Calculated properties

Crystal & Space group & System & Method & Remark & Result & experimental value \\
\hline
Hg₆SeTe₅ & Cmmm & fixed Cd₆SeTe₅ cell & r²SCAN & - & DOS near E_F (about ±0.4 eV) 0.487 states/eV per atom & - \\
Na₃AsP₂H₁₈ & P3̄m1 & (101̄0) in-plane biaxial strain of +1.5% & HSE & - & calculated bandgap energy 0.93 eV & - \\
Ge₄N₄OS & Cm & (001) in-plane biaxial strain of -3% & HSE06@PBE & - & calculated smallest direct gap 4.325 eV & - \\
PbZnS₂ & P3m1 & - & LDA & doubtful: it includes the strain energy of another functional's geometry & formation energy per atom -0.57 eV/atom & - \\
Co₂PtAl₂ & I4/mmm & - & GGA-PBE & - & formation energy per atom -0.55 eV/atom & - \\
Ba2ZrTiO6 & Amm2 & +1% biaxial strain in the (100) plane & rigid-ion Morse (force field) & doubtful & lowest ω_opt(Γ) (< 0 if imaginary) 102.1 cm^-1 & - \\
Al3NP2 & P3m1 & +1.5% biaxial strain in the (0001) plane & LDA & - & V/N 16.9 Å³/atom & - \\
titania (TiO₂) & P4₂/mnm & fixed SnO₂ cell & MACE-MPA-0 (machine-learned potential) & - & compression modulus 85 GPa & unstrained TiO2 (rutile, P42/mnm): bulk modulus = 210 GPa (298 K) \\
ordered Ta₀.₅Nb₀.₅Al₅ & P312 & (0001) in-plane biaxial strain of +1.5% & r²SCAN & - & E(ε) − E(0) 4.060 meV/atom; average in-plane normal stress (+ tensile, − compressive) 2.795 GPa & - \\
MgHgSe2 & R3m & - & LDA & - & V/N 26.7 Å³/atom & - \\
hexagonal close-packed iridium & - & (0001) in-plane biaxial strain of -3% & GGA-PBEsol & - & calculated bandgap energy 0.00 eV & unstrained Ir (Fm-3m): band gap = 0 eV (a metal, no gap) \\
hafnium germanate (HfGeO₄) & P4̄m2 & - & GGA-PBE & doubtful: the cell is unstable against strain in DFT & C11 238.9 GPa; C12 259.6 GPa; C13 72.81 GPa; C33 179.0 GPa; C44 -664.8 GPa & - \\